{"formula": "h-BN", "sg": "P63/mmc", "case": "-0.8% uniaxial strain along [1-100]", "xc": "DFT-LDA", "remark": "doubtful", "harmonic mean of the directional hole effective masses [m₀]": 1.059}
{"formula": "Sc₂InGaS₆", "sg": "Cm", "xc": "GGA-PBEsol", "harmonic mean of the directional hole effective masses [m₀]": 0.664}
{"formula": "Cs₂NiF₆", "sg": "Fm3̄m", "xc": "GGA-PBE", "remark": "doubtful", "harmonic mean of the directional hole effective masses [m₀]": 5.717}
{"formula": "Sc₃InAlN₅", "sg": "Cm", "xc": "r2SCAN+rVV10", "harmonic mean of the directional hole effective masses [m₀]": 0.531}
{"formula": "CdPbSSe", "sg": "R3m", "xc": "AM05", "harmonic mean of the directional hole effective masses [m₀]": 0.453}
{"formula": "ordered In₀.₅Ga₀.₅S", "sg": "I222", "xc": "GGA-PBE", "remark": "doubtful: the gap is so narrow that the bands may be inverted", "harmonic mean of the directional hole effective masses [m₀]": 0.563}
{"formula": "4H-SiC", "sg": "P63mc", "case": "-1.5% biaxial strain in the (10-10) plane, other dimensions held", "xc": "GGA-PBE", "harmonic mean of the directional hole effective masses [m₀]": 0.600, "expt.": "unstrained SiC (4H, P63mc): hole mass = 1 m_e (density-of-states)"}
{"formula": "anatase TiO₂", "case": "-1.5% biaxial strain in the (100) plane", "xc": "GGA-PBEsol", "harmonic mean of the directional hole effective masses [m₀]": 1.392, "strain energy [meV/atom]": 5.128, "average in-plane stress (σxx + σyy)/2 (tensile > 0) [GPa]": -4.905, "expt.": "unstrained TiO2 (anatase, I41/amd): hole mass = 0.8 m_e"}
{"formula": "Na₅Sr₂As₃", "sg": "I4/mmm", "xc": "GGA-PBEsol", "remark": "doubtful: the gap is so narrow that the bands may be inverted", "harmonic mean of the directional hole effective masses [m₀]": 0.725}
{"formula": "Na₂CsScF₆", "sg": "I4/m", "xc": "r²SCAN", "remark": "doubtful", "harmonic mean of the directional hole effective masses [m₀]": 2.891}
{"formula": "LaLuAl₂O₆", "sg": "P4/mmm", "xc": "GGA-PBE", "remark": "doubtful", "harmonic mean of the directional hole effective masses [m₀]": 0.874}
{"formula": "cubic perovskite BaTiO₃", "case": "-2.4% uniaxial strain along [110]", "xc": "GGA-PBEsol", "remark": "doubtful", "harmonic mean of the directional hole effective masses [m₀]": 0.576}
{"formula": "Cd₃MnTe₄", "sg": "Pmm2", "case": "+3% biaxial strain in the (001) plane", "xc": "r²SCAN", "harmonic mean of the directional hole effective masses [m₀]": 0.302, "largest atomic spin magnetic moment [μB]": 4.417, "strain energy [meV/atom]": 7.071, "average in-plane stress (σxx + σyy)/2 (tensile > 0) [GPa]": 1.082}
{"formula": "SnSSe", "case": "2D slab", "xc": "GGA-PBEsol", "harmonic mean of the directional hole effective masses [m₀]": 0.341}
{"formula": "Ti₄PdPt₃Sn₄", "sg": "P4̄3m", "case": "+2.25% shear strain between [110] and [001]", "xc": "SCAN", "harmonic mean of the directional hole effective masses [m₀]": 0.741}
{"formula": "Cd₃ZnS₃Se", "sg": "Pm", "case": "+2.25% uniaxial strain along [010], other dimensions held", "xc": "GLLB-SC", "harmonic mean of the directional hole effective masses [m₀]": 0.384}
{"formula": "ZrPtS₂Se₂", "sg": "P2/m", "xc": "optB88-vdW", "harmonic mean of the directional hole effective masses [m₀]": 0.544}
{"formula": "GaAlNP", "sg": "Cm", "case": "-2% biaxial strain in the (010) plane", "xc": "GGA-PBE", "harmonic mean of the directional hole effective masses [m₀]": 0.257, "strain energy [meV/atom]": 8.570, "average in-plane stress (σxx + σyy)/2 (tensile > 0) [GPa]": -4.427}
{"formula": "Ba₂In₂O₅", "sg": "Ima2", "case": "+2% uniaxial strain along [100], other dimensions held", "xc": "GGA-PBEsol", "remark": "doubtful", "harmonic mean of the directional hole effective masses [m₀]": 0.713}
{"formula": "PbCdSe₂", "sg": "R3m", "xc": "DFT-LDA", "harmonic mean of the directional hole effective masses [m₀]": 0.519}
{"formula": "BiSb₃Se₄Te₂", "sg": "Pm", "xc": "PBE+D3", "harmonic mean of the directional hole effective masses [m₀]": 0.144}
{"formula": "GeSi₂N₄", "sg": "Pm", "case": "+1.2% biaxial strain in the (001) plane", "xc": "GFN1-xTB (tight binding)", "harmonic mean of the directional hole effective masses [m₀]": 1.936, "strain energy [meV/atom]": 2.816, "average in-plane stress (σxx + σyy)/2 (tensile > 0) [GPa]": 3.229}
{"formula": "Ag3PO3", "sg": "R3c", "xc": "mBJ", "remark": "doubtful", "harmonic mean of the directional hole effective masses [m₀]": 0.962}
{"formula": "3R-WS₂", "sg": "R3m", "xc": "vdW-DF-C09", "harmonic mean of the directional hole effective masses [m₀]": 0.607, "expt.": "WS2 (single-layer 2H, P63/mmc): hole mass = 0.45 m_e (monolayer, doped, 85 K, ARPES)"}